Computed values

formula	symmetry	case	expt.	method	remark	result
Sn₂V₆O	No. 164	-	-	GGA-PBEsol	-	electronic DOS in a window of about ±0.2 eV centered on the Fermi energy 0.656 states/eV per atom; G_VRH 64.91 GPa; E_Hill 173.0 GPa; stiffness matrix element C11 232.5 GPa; stiffness matrix element C12 130.8 GPa; stiffness matrix element C13 124.7 GPa
Cs2CaTe2	Ibam	-	-	r²SCAN	-	enthalpy of formation -1.50 eV per atom
In₈Au₃Cu	No. 221	-	-	GGA-PBEsol	doubtful	ΔH_mix relative to AuIn₂ (Fm3̄m) and CuIn₂ (Fm3̄m) -2.825 meV/atom
Sn₃GeO₆	No. 146	-	-	rVV10	-	enthalpy of formation -1.56 eV per atom
ZnRb₂GeS₄	No. 121	-	-	optB86b-vdW	-	enthalpy of formation -1.01 eV per atom
ZnCd₃Te₃S	No. 25	-1% uniaxial strain along [001]	-	PET-OMat-S (machine-learned potential)	-	frequency of the lowest Γ-point optical mode (negative values denote imaginary frequencies) 31.21 cm-1
Al₂Ga₂In₂Sb₅As	No. 1	-	-	HSE	-	highest Gamma-point phonon wavenumber of the calculated cell 328.0 cm-1; ΔH_mix relative to InGaAlAs₃ (Cc) and InGaAlSb₃ (Cc) 8.331 meV/atom
NiPtCo₂Cu₂	No. 123	+1% biaxial strain in the (001) plane	-	EAM (force field)	-	cell volume per atom 11.9 Å³/atom
Ag₅ScSr	No. 119	-	-	PET-OMat-S (machine-learned potential)	-	enthalpy of formation -0.19 eV per atom
Zn₄Cd₂MgO₇	No. 8	+0.5% biaxial strain in the (001) plane	-	r²SCAN	without LO-TO splitting	highest phonon wavenumber at q = 0 (without LO–TO splitting) 557 cm-1
Ir2In3	P-3m1	-	-	PET-OMat-S (machine-learned potential)	-	G_VRH 47.97 GPa; E_Hill 127.3 GPa; stiffness matrix element C11 185.5 GPa; stiffness matrix element C12 94.34 GPa; stiffness matrix element C13 81.58 GPa; stiffness matrix element C33 217.0 GPa
rock-salt AgCl	Fm-3m	-	electronic permittivity 3.97, refractive index 2.071 (at 589.3 nm)	GGA-PBEsol	-	relative permittivity ε_r (electronic contribution, averaged over directions) 5.522; direction-averaged n(0) 2.350; refractive index difference n_e − n_o 0.000